Simulation summary

Crystal  Symmetry  System  Functional  Remark  Result  observed
HfSnS₄  #164  -1% axial strain in the [112̄0] direction  PBE+D3(BJ)  -  mean atomic volume 22.0 Å³ per atom  -
Cd2MnO4  Fmmm  at 2.5 GPa  MACE-MPA-0 (machine-learned potential)  -  mean atomic volume 11.8 Å³ per atom  -
Fe₃CoPdNi  #38  -1.5% axial strain in the [001] direction  DFT (PBEsol)  -  a 3.585 angstrom; b-axis lattice constant 3.664 angstrom; c 10.59 angstrom; calculated density 9.351 g cm⁻³; average distance from each atom to its closest neighbor 2.475 angstrom; shortest Pd nearest-neighbour distance 2.559 angstrom  -
TiPtNi₂Si₄  #6  -  DFT-LDA  -  mean atomic volume 13.3 Å³ per atom  -
TlBi  #123  -  r2SCAN meta-GGA  -  density of states within about 0.4 eV of the Fermi energy 0.467 states/eV per atom  -
Sr₂BN₂Br  #166  -3% equibiaxial strain in (0001)  r2SCANh  -  calculated minimum direct energy gap 4.334 eV  -
cubic KSnI₃  -  pressure: 4 GPa  DFT (PBEsol)  doubtful: the k-mesh, or the interpolation on it, may be too coarse; without LO-TO splitting  highest optical phonon frequency at Γ 133 cm-1  -
HfMo₅CN₅  #156  -3% equibiaxial strain in (112̄0)  r2SCAN meta-GGA  -  strain component in the direction normal to (112̄0) 2.469 %  -
ordered InP₀.₅As₀.₅  #8  -1% axial strain in the [100] direction  DFT-LDA  -  mean atomic volume 26.1 Å³ per atom  -
Cd2ZnSe3  Imm2  on the lattice of Cd2ZnS3  DFT (PBE)  -  calculated minimum direct energy gap 0.967 eV  unstrained Cd2ZnSe3 (alloy, P63mc): band gap = 1.99 eV (295 K, photoluminescence)
HfNbO₄  #166  -  MACE-MPA-0 (machine-learned potential)  -  bulk modulus K 273 GPa  -
MgS  #186  +1.5% equibiaxial strain in (0001)  HSE06@PBE  -  calculated band gap 4.28 eV  -
Hg5S4Se  Cm  -  MACE-MPA-0 (machine-learned potential)  -  shear modulus (VRH average) 14.24 GPa; Young's modulus (Voigt–Reuss–Hill average) 38.73 GPa; polycrystalline Poisson's ratio ν (Hill average) 0.360; longitudinal wave velocity of the polycrystalline aggregate 3.006 km s⁻¹; transverse acoustic velocity vT in polycrystalline form 1.405 km s⁻¹; ΘD (elastic) 155.4 K  -
cubic SrTiO₃  -  +1% equibiaxial strain in (001)  GW (G₀W₀@LDA)  -  calculated minimum direct energy gap 3.694 eV  unstrained SrTiO3 (perovskite, Pm-3m): smallest direct gap = 3.75 eV (ellipsometry)
WC-type WN  -  -1.6% equibiaxial strain in (0001)  DFT (PBEsol)  -  density of states within about 0.2 eV of the Fermi energy 0.495 states/eV per atom; avg. Fermi velocity vF 7.442 10⁵ m/s; E(ε) − E(0) 12.71 meV per atom; average in-plane normal stress (+ tensile, − compressive) -12.49 GPa  -
Mg₂PCl  #160  +2.4% equibiaxial strain in (0001)  MACE-MPA-0 (machine-learned potential)  -  mean atomic volume 26.2 Å³ per atom  -
R8 Sn  #148  -  DFT-LDA  -  density of states within about 0.2 eV of the Fermi energy 0.219 states/eV per atom  -
Ga₂AlN₃  #9  -2% equibiaxial strain in (001)  DFT (PBE)  -  longest Al bond length in the first coordination shell 1.903 angstrom; strain component in the direction normal to (001) 0.800 %  -
HfWRu2  Pmmm  -  DFT (PBEsol)  -  mean atomic volume 15.6 Å³ per atom  -
ordered Hf₀.₅Zr₀.₅O₂  #115  +0.8% axial strain in the [110] direction  DFT (PBE)  without LO-TO splitting  highest optical phonon frequency at Γ 634 cm-1  -
In2SeS  -  sheet, +2.4% biaxial strain in its plane  DFT (PBE)  -  calculated minimum direct energy gap 1.252 eV  -
ordered FeSn₀.₂₅Si₀.₇₅  #146  -  PET-OMat-S (machine-learned potential)  without LO-TO splitting  highest optical phonon frequency at Γ 412 cm-1  -
LaScB₂O₆  #148  -  MACE-MPA-0 (machine-learned potential)  -  mean atomic volume 12.0 Å³ per atom  -
Sc3AlN  Pm-3m  -  r2SCAN meta-GGA  -  density of states within about 0.2 eV of the Fermi energy 0.460 states/eV per atom  -
wurtzite InN  -  -  r2SCAN meta-GGA  -  mean atomic volume 15.6 Å³ per atom  volume = 15.39 Å³/atom (diffraction)
Si₂CGe  #156  +1.6% biaxial strain in (112̄0), no Poisson relaxation  DFT (PBE)  -  average distance from each atom to its closest neighbor 2.084 angstrom; shortest C nearest-neighbour distance 1.917 angstrom; longest C bond length in the first coordination shell 2.123 angstrom  -
TmAgGe  #189  -3% equibiaxial strain in (0001)  DFT-LDA  -  magnetic moment per atom 0.49 Bohr magnetons per atom  -
GaI₃O₉  #173  -  r2SCAN meta-GGA  -  static relative permittivity 8.1  -
Hf₅SiN₈  #216  -  PET-OMat-S (machine-learned potential)  without LO-TO splitting  highest optical phonon frequency at Γ 816 cm-1  -
SrHg  #221  -  SevenNet-l3i5 (machine-learned potential)  without LO-TO splitting  highest optical phonon frequency at Γ 68 cm-1  -
GeSe  -  2D slab, uniaxial strain εxx = +1.6%, x ∥ shortest lattice vector  DFT-LDA  -  electron effective mass m* 0.22 m0  -
ordered ZnSe₀.₅Te₀.₅  #156  -  DFT (PBE)  -  direction-averaged hole mass mh (harmonic mean) 0.196 m0; shear modulus (VRH average) 23.44 GPa; Young's modulus (Voigt–Reuss–Hill average) 60.50 GPa; elastic constant C11 81.09 GPa; elastic constant C12 34.90 GPa  -